{"compound": "yttrium orthoaluminate (YAlO₃)", "space_group": "Pnma, #62", "system": "+2% uniaxial strain along [001]", "method": "PBEsol", "remark": "doubtful", "electron effective mass [m_e]": 1.39}
{"compound": "ordered K₀.₅Na₀.₅NbO₃", "space_group": "R3m, #160", "system": "+1.2% shear strain between [0001] and [1-100]", "method": "PBE", "remark": "doubtful", "m_h* (harmonic average over directions) [m_e]": 1.651}
{"compound": "ordered In₀.₂₅Ga₀.₇₅P", "space_group": "Amm2, #38", "method": "PBEsol0", "calculated E_g (direct) [eV]": 2.343}
{"compound": "ordered Hg₀.₅Mg₀.₅S", "space_group": "P3m1, #156", "system": "-2% uniaxial strain along [0001]", "method": "PBE", "remark": "doubtful", "static dielectric constant ε_0": 12.6}
{"compound": "t-hafnium oxide", "experiment": "HfO2 (monoclinic, P21/c): smallest direct gap = 5.61 eV (powder, 300 K, diffuse reflectance)", "method": "PBE", "calculated E_g (direct) [eV]": 4.820}
{"compound": "InCuO", "space_group": "Cmme", "method": "PBEsol", "remark": "doubtful", "lattice constant b [angstrom]": 8.509, "c lattice constant [angstrom]": 4.038}
{"compound": "CdZnSeS", "space_group": "Pmm2", "experiment": "Cd0.5Zn0.5S0.5Se0.5 (wurtzite, P63mc): band gap = 2.43 eV (film, 300 K, optical transmission)", "method": "PBE+D4", "calculated E_g (direct) [eV]": 0.946}
{"compound": "In5AlP6", "space_group": "Pm", "system": "-0.5% biaxial strain in the (001) plane", "method": "PBE", "calculated energy band gap [eV]": 0.79}